Computed values

We ran LDA on BiNaPb (P-6m2) and found that its magnetic moment is 0.0 μB per atom. Measurements on GaPO4 (P3121) find an electronic permittivity of 2.57 (optical). When CrVO4-type gallium(III) phosphate is calculated with r2SCAN, the electronic permittivity is 3.09, the lowest optical vibration at Γ is 115 cm⁻¹ and the highest vibration at Γ, with the longitudinal shift is 1223 cm⁻¹. When wurtzite-derived magnesium germanium nitride (temperature: 300) is calculated with r2SCAN+rVV10, the lattice thermal conductivity in its best direction at 300 K by the Boltzmann equation in r2SCAN is 71.20 W/(m K), the mean lattice thermal conductivity with one isotope of each element at 300 K by the Boltzmann equation in r2SCAN is 73.56 W/(m K), the share of the heat-carrying phonons' scattering that is by four-phonon collisions at 300 K by the Boltzmann equation in r2SCAN is 2 % and the free path beyond which half of the heat is carried at 300 K by the Boltzmann equation in r2SCAN is 285.4 nm. In the lab, Na2TeO3 (P21/c) shows a volume of 14.67 Å³/atom (diffraction). We ran r2SCAN+rVV10 on Na₂TeO₃ (sodium tellurate(IV)) (P2₁/c) and found that its volume is 14 Å³ per atom. We ran r2SCAN on cassiterite (tin(IV) oxide) (temperature: 300) and found that its lattice thermal conductivity in its best direction at 300 K by the Boltzmann equation in r2SCAN is 59.84 W/(m K), its lattice thermal conductivity in r2SCAN at 300 K in the worst direction is 39.24 W/(m K), its ratio of the lattice thermal conductivity in r2SCAN at 300 K in the best direction to that in the worst is 1.5, its mean lattice thermal conductivity with one isotope of each element at 300 K by the Boltzmann equation in r2SCAN is 48.73 W/(m K), its mean width of the phonons, as a share of their frequency, in r2SCAN at 300 K is 0.7 % and its share of the lattice thermal conductivity that is tunnelling between modes at 300 K by the Boltzmann equation in r2SCAN is 0.0 %. When AgClCs₂ (R-3m) is calculated with r2SCAN, the static dielectric constant is 6. When CGaTa₂ MAX phase is calculated with PBEsol, the coherence length without defects is 2069 nm, the product of λ and the phonons' mean square energy is 438 meV², the London penetration depth without defects is 47 nm and the logarithmic mean energy of the phonons that couple is 19.6 meV. We ran r2SCAN on NiYZn (P-62m) and found that its formation energy is -0.4 eV per atom. When AlC₂GeV₄ (P-6m2) is calculated with r2SCAN, the phonon-limited resistivity at 300 K along the best direction in r2SCAN is 12.92 μΩ cm, the ratio of the highest to the lowest resistivity by direction in r2SCAN is 6.02, the phonon-limited resistivity at 77 K by Ziman's formula in r2SCAN is 1.48 μΩ cm, the rise of the phonon-limited resistivity with temperature at 300 K is 0.44 % per K, the Drude lifetime of the electrons at 300 K in r2SCAN is 18.9 fs and the plasma energy in r2SCAN is 3.81 eV. Measurements on AgAsS2 (R-3) find a volume of 21.44 Å³/atom (diffraction). When AgAsS2 (R-3) is calculated with r2SCAN+rVV10, the volume is 21 Å³ per atom. When Ba₂CeO₆Ti (C2/m) is calculated with r2SCAN, of the electrons alone, at long wavelengths, the refractive index is 2.317 and the birefringence is 0.004. We ran r2SCAN on F₅HfLi (C2/c) and found that its magnetic moment is 0.0 μB per atom. When CsKO₃Te (P-3m1) is calculated with r2SCAN, the magnetic moment is 0.0 μB per atom. When BiO₃Pr (Pnma) is calculated with r2SCAN, of the electrons alone, at long wavelengths, the refractive index is 2.430 and the birefringence is 0.122. We ran r2SCAN+rVV10 on Cs2TlAsI6 (R-3) and found that its density is 4.90 g/cm³, its energy above competing phases is 40 meV/atom and its cohesive energy is 2.52 eV/atom. We ran r2SCAN on Zr2Fe12P7 (P-6) and found that its formation energy is -0.6 eV per atom. Measurements on YPO4 (I41/amd) find a thermal conductivity of 12.02 W/(m K) (polycrystal, 98% dense, 293 K, from thermal diffusivity and specific heat). We ran Boltzmann equation in r2SCAN on xenotime yttrium(III) phosphate (temperature: 300) and found that its mean lattice thermal conductivity at 300 K by the Boltzmann equation in r2SCAN is 17.26 W/(m K). When spinel CdIn2Se4 (Fd-3m) is calculated with r2SCAN+rVV10, the formation energy is -0.7 eV per atom. When Pd₇Te₄ (P-43m) is calculated with r2SCAN, the density is 8.85 g/cm³, the energy above competing phases is 135 meV/atom, the cohesive energy is 3.67 eV/atom and the states at Fermi level is 0.70 per eV per atom. When InSe (P63/mmc) is measured, the electronic permittivity is 6.7 (β, in the basal plane, 298 K, Lorentz oscillator reflectance fit). When beta-InSe (P63/mmc) is calculated with r2SCAN+rVV10 with independent particles and r2SCAN+rVV10's gap, the electronic permittivity by independent particles is 8.01 and the spread of the onset of absorption between polarisations is 1.15 eV. When Cl₂F₄K₂Sn (I4/mmm) is calculated with HSE06, the computed band gap is 6.1 eV. When CuI (sphalerite, F-43m) is measured, the band gap is 3.06 eV (298 K). When anti-litharge copper monoiodide is calculated with DD-r2SCANH with spin-orbit coupling, the computed band gap is 3.2 eV. We ran r2SCAN+rVV10 on Cu₂ScSi₂ (I4/mmm) and found that its lowest plasma frequency of any direction is 4.20 eV, its highest plasma frequency of any direction is 4.74 eV, its root-mean-square Fermi velocity is 7.60 10⁵ m/s, its resistivity times mean free path is 18.4 10⁻¹⁶ Ω m², its resistivity times mean free path, along the best axis is 18.3 10⁻¹⁶ Ω m² and its resistivity times mean free path, along the worst axis is 18.6 10⁻¹⁶ Ω m². We ran PBEsol on Th₃Y (R-3m) and found that its magnetic moment is 0.0 μB per atom.